DFT results

At the HSE06 hybrid DFT level, BeMg3Se2Te2 [Pmm2] shows a calculated band-gap energy of 2.87 eV. According to GGA-PBEsol, InVO4-V (at 3 GPa) has a calculated band-gap energy of 1.69 eV. According to HSE06 hybrid DFT, CoSnSi [F-43m] has a calculated band-gap energy of 0.00 eV. At the WC level, BeAg2GeTe4 [I-42m] (on the lattice of BeAg2SnTe4) shows a calculated band-gap energy of 0.00 eV. According to PBE0, Cs2BiOF5 [I4mm] has a calculated band-gap energy of 4.67 eV. At the evGW0@PBEsol level, InAlB2P4 [Pmm2] (at 2.5 GPa) shows a calculated band-gap energy of 0.91 eV. According to GW (G₀W₀@HSE06), Au2SbAsS4 [P1] has a calculated band-gap energy of 1.50 eV. According to DFT-LDA, wolframite-type GaTaO4 [P2/c] (+2.4% biaxial strain in the (001) plane, other dimensions held) has a calculated band-gap energy of 3.30 eV. Measurements on unstrained GaTaO4 (P2/c) find a band gap of 4.61 eV (powder, diffuse reflectance). According to HISS, PtPd [P63/mmc] (on the lattice of PtAu) has a calculated band-gap energy of 0.00 eV. At the DD-r2SCANH level, defect chalcopyrite CdIn2Te4 [I-4] shows a calculated band-gap energy of 1.85 eV. In the lab, it shows a band gap of 1.15 eV (293 K, indirect, unpolarized, optical absorption). According to HSE06 hybrid DFT, CrNi5 [Cmmm] has a calculated band-gap energy of 0.00 eV. At the HSE12s level, LaRuCoB2 [I-4m2] shows a calculated band-gap energy of 0.00 eV. According to DD-r2SCANH, LaGeNO2 [Imma] has a calculated band-gap energy of 2.35 eV. According to HSE06 hybrid DFT, TiAl2 [P21/m] (on the lattice of NiAl2) has a calculated band-gap energy of 0.00 eV. According to DFT-LDA, InGaS2 [C2/c] has a calculated band-gap energy of 0.35 eV. According to MN15, HgIn2Se2 [R-3m] has a calculated band-gap energy of 2.64 eV. According to evGW0@PBEsol, Mg3HgZn2S2Se4 [P1] has a calculated band-gap energy of 2.59 eV. According to HSE06 hybrid DFT, NaLaSe2 [R-3m] has a calculated band-gap energy of 2.89 eV. At the DD-r2SCANH level, RbSnAlF6 [P1] (on the lattice of CsSnAlF6) shows a calculated band-gap energy of 8.04 eV. At the GGA-PBEsol level, ScCuZn2 [Fm-3m] shows a calculated band-gap energy of 0.00 eV. At the r2SCAN0 level, NaS [P-1] (on the lattice of NaSe) shows a calculated band-gap energy of 3.68 eV. At the GGA-PBEsol level, Pb2AlTaO6 [Fm-3m] (at 3 GPa) shows a calculated band-gap energy of 2.61 eV. At the HSE06 hybrid DFT level, Al2GeSe [I-42d] shows a calculated band-gap energy of 1.81 eV. At the evGW0@r2SCAN level, Na2TlPSe4 [I-42m] shows a calculated band-gap energy of 3.49 eV.